TiReS2Se2 [P-6m2], -0.75% biaxial strain in the (0001) plane; PBE+D3(BJ); cell length a 3.284 Å; lattice constant c 11.74 Å; D$_{calc}$ 6.905 g/cm^3; average nearest-neighbor distance 2.469 Å; distance from rhenium to the closest atom in its first coordination shell 2.518 Å; maximum first-shell bond length around rhenium 2.518 Å
ThP2 [P4/nmm]; BLYP; density of states within about 0.2 eV of the Fermi energy 0.417 states/eV per atom
WMo$_2$ [Fmmm], ε_[001] = +3%, uniaxial; PBEsol; maximum first-shell bond length around molybdenum 2.767 Å; mean transverse strain ε$_{trans}$ -0.872 %
SiO2 [C2/c], -1.5% uniaxial strain along [001]; non-SCC DFTB (tight binding); E(ε) − E(0) 0.366 meV atom⁻¹; σ$_{uniaxial}$ (tensile > 0) -0.541 GPa
Zn$_2$InAl$_3$O$_8$ [R-3m]; r2SCAN; theoretical bandgap energy 3.46 eV
rutile (titanium(IV) oxide), (001) biaxial strain, ε = +1.2%; PBEsol (remark: without LO-TO splitting); top zone-centre optical mode 773 1/cm; vs experiment: unstrained TiO2 (P42/mnm): highest zone-centre phonon 828 cm⁻¹ (300 K, polarised Raman)
InGa$_2$AlSb$_4$ [R3m], uniaxial ε_[0001] = +3%, ε$_⊥$ = 0; r2SCAN; average nearest-neighbor distance 2.717 Å; distance from gallium to the closest atom in its first coordination shell 2.702 Å; maximum first-shell bond length around gallium 2.709 Å
α-GeSe [Pnma], +2% biaxial strain in the (100) plane; LDA; softest optical mode frequency at q = 0 (negative if unstable) 32.82 1/cm
KScTi$_2$O$_6$ [Amm2]; LDA; m$_h$* (harmonic average over directions) 1.689 mₑ
Sr2HfSnO6 [Fm-3m]; GW (G0W0@PBE); theoretical bandgap energy 5.67 eV
Ni3Cu [I4/mmm], -1.5% uniaxial strain along [110]; PBE; mean transverse strain ε$_{trans}$ 0.447 %
Pt6PbSb [P4/mmm]; PBEsol; density of states within about 0.2 eV of the Fermi energy 0.569 states/eV per atom
indium monophosphide, ε_[110] = -1%, uniaxial; PBE (remark: without LO-TO splitting); top zone-centre optical mode 293 1/cm; vs experiment: unstrained InP (zinc blende (B3), F-43m): highest zone-centre phonon 306.9 cm⁻¹ (confocal micro-Raman)
In$_3$GaTe$_4$ [I-42m]; r2SCAN; volume 32.2 Å3/atom
Mg$_2$SnSiN$_4$ [I-4], (001) biaxial strain, ε = +3%; PBEsol; theoretical minimum vertical band gap 2.309 eV
HfO2 [P42/nmc]; mBJ (remark: doubtful); m$_h$* (harmonic average over directions) 1.488 mₑ